{"compound": "GeO", "system": "2D form", "method": "BLYP", "electron affinity [eV]": 2.6}
{"compound": "MgNaAs", "space_group": "#129", "method": "r2SCAN", "lattice constant a [Å]": 4.395, "lattice constant c [Å]": 7.107, "experiment": "a = 4.417, c = 7.13 Å (diffraction)"}
{"compound": "Al₃Cu₂Ir", "space_group": "#65", "method": "PBEsol", "elastic Debye temperature [K]": 397.1}
{"compound": "TaMoN2", "space_group": "P-3m1", "system": "(10-10) surface, 5.0 Å film", "method": "PBEsol", "remark": "doubtful", "density of states within about 0.2 eV of the Fermi level [states/eV per atom]": 0.380}
{"compound": "Sr2ZrTiO6", "space_group": "I4/m", "system": "Nb substituting for Zr, 1 in 4", "method": "PBEsol", "lattice constant a [Å]": 5.594, "lattice constant c [Å]": 8.045, "mean distance from the doped site to its 6 nearest neighbours [Å]": 1.998, "change in volume per atom [%]": -0.698}
{"compound": "Ag₃CuI₄", "space_group": "#215", "method": "MACE-MPA-0 (machine-learned potential)", "bulk modulus [GPa]": 29}
{"compound": "β-Sn₃N₄", "system": "C_{N} (site 1 of 2), 1 in 16", "method": "PBE", "net spin moment of the cell [μB]": 1, "largest spin moment on one atom [μB]": 0.777}
{"compound": "(1 1 0)-oriented NiCoFe₂ surface", "space_group": "#47", "system": "4.1 Å film", "method": "PBE", "net magnetic moment [μB/atom]": 2.0}
{"compound": "AlNi₂Ga", "space_group": "#225", "system": "V_{Ga}⁰, 32-atom cell", "method": "PBE", "density of states within about 0.4 eV of the Fermi level [states/eV per atom]": 0.495}
{"compound": "AlGa₂InS₆", "space_group": "#146", "method": "PET-OMat-S+D3(BJ) (machine-learned potential)", "bulk modulus [GPa]": 88}
{"compound": "MgO", "system": "(110) film, about 7 Å thick, with Zn for the outermost Mg", "method": "TPSS", "ionization energy [eV]": 5.6}
{"compound": "Fe2P-type Pt₂Ge", "space_group": "#189", "method": "PBEsol", "density of states within about 0.4 eV of the Fermi level [states/eV per atom]": 0.226}
{"compound": "(0 0 1)-oriented Ta₃Ge₄Si₂ surface", "space_group": "#5", "system": "20.0 Å film", "method": "r2SCAN", "density of states within about 0.2 eV of the Fermi level [states/eV per atom]": 0.512}
{"compound": "HfZrO4", "space_group": "Pc", "system": "(010) surface, 15.2 Å film", "method": "HSE06@PBE", "theoretical band gap [eV]": 5.2}
{"compound": "(0001)-oriented covellite CuS surface", "system": "13.5 Å film", "method": "PBE", "remark": "doubtful: it includes the strain energy of another functional's geometry", "surface energy [J/m2]": 0.7}
{"compound": "AlGa2P3", "space_group": "Cmc21", "method": "PBEsol", "theoretical band gap [eV]": 1.5}
{"compound": "1T-HfS2", "space_group": "P-3m1", "system": "sheet, 3 layers", "method": "HSE06", "ionization energy [eV]": 6.9}
{"compound": "MoSSe", "space_group": "#164", "system": "2D form, 5 layers", "method": "PBE+D3(BJ)", "theoretical smallest direct gap [eV]": 1.587}
{"compound": "Ge6SiC", "space_group": "P3m1", "method": "PBE", "lattice constant a [Å]": 3.857, "lattice constant c [Å]": 12.70}
{"compound": "(1 1 0)-oriented Si₂SnGe surface", "space_group": "#123", "system": "8.2 Å film", "method": "PBE", "surface energy [J/m2]": 0.4}
{"compound": "TiHfS₄", "system": "V_{Ti}⁰ in a sheet, 36-atom cell", "method": "PBE", "height between the outermost atoms [Å]": 3.439, "mean outward shift of the defect site's first shell of neighbours [Å]": 0.085, "largest shift of a host atom [Å]": 0.333}
{"compound": "(1 0 0)-oriented FeMn₂Ge surface", "space_group": "#40", "system": "4.2 Å film", "method": "LDA", "net magnetic moment [μB/atom]": 2.3}
{"compound": "(0 1 0)-oriented NiCoSi₂ surface", "space_group": "#31", "system": "5.2 Å film", "method": "r2SCAN", "work function [eV]": 5.0}
{"compound": "Cr3Si", "space_group": "Pm-3n", "method": "SCAN", "remark": "doubtful: it includes the strain energy of another functional's geometry", "formation energy [eV/atom]": -0.1, "experiment": "formation enthalpy = -30 kcal/mol (298 K)"}
{"compound": "(0 1 0)-oriented SnSi₂Ge₃ surface", "space_group": "#44", "system": "18.2 Å film, hydrogen-capped", "method": "SevenNet-0 (machine-learned potential)", "surface energy relative to the bulk and H2 molecules [J/m²]": 0.063}
{"compound": "Ta₂AsP", "space_group": "#44", "system": "V_{P}⁰, 36-atom cell, from the pure elements", "method": "r2SCAN+SOC", "remark": "doubtful: it includes the strain energy of another functional's geometry", "formation energy [eV]": 4.7}
{"compound": "(11-20)-oriented ZnCdO₂ surface", "space_group": "#160", "system": "6.9 Å film", "method": "PBEsol+D3", "theoretical smallest direct gap [eV]": 1.030}
{"compound": "NbTaLi₂O₆", "space_group": "#146", "system": "V_{Li}⁰ (site 1 of 2), 40-atom cell, from the pure elements", "method": "SevenNet-0 (machine-learned potential)", "formation energy [eV]": 4.3}
{"compound": "chalcopyrite CuInSe2", "space_group": "I-42d", "system": "(110) surface, 6.2 Å film", "method": "PBE+D3", "remark": "doubtful: it includes the strain energy of another functional's geometry", "surface energy [J/m2]": 0.6}
{"compound": "WPI", "space_group": "#186", "system": "2D form, 3 layers", "method": "r2SCAN+rVV10", "cleavage energy [J/m2]": 1.1}
{"compound": "Ag₂Li", "space_group": "#164", "method": "PET-OMat-S (machine-learned potential)", "formation energy [eV/atom]": -0.1}
{"compound": "(0 1 0)-oriented Al₂Sc₃N₅ surface", "space_group": "#71", "system": "6.6 Å film", "method": "LDA", "remark": "doubtful: it includes the strain energy of another functional's geometry", "surface energy [J/m2]": 1.4}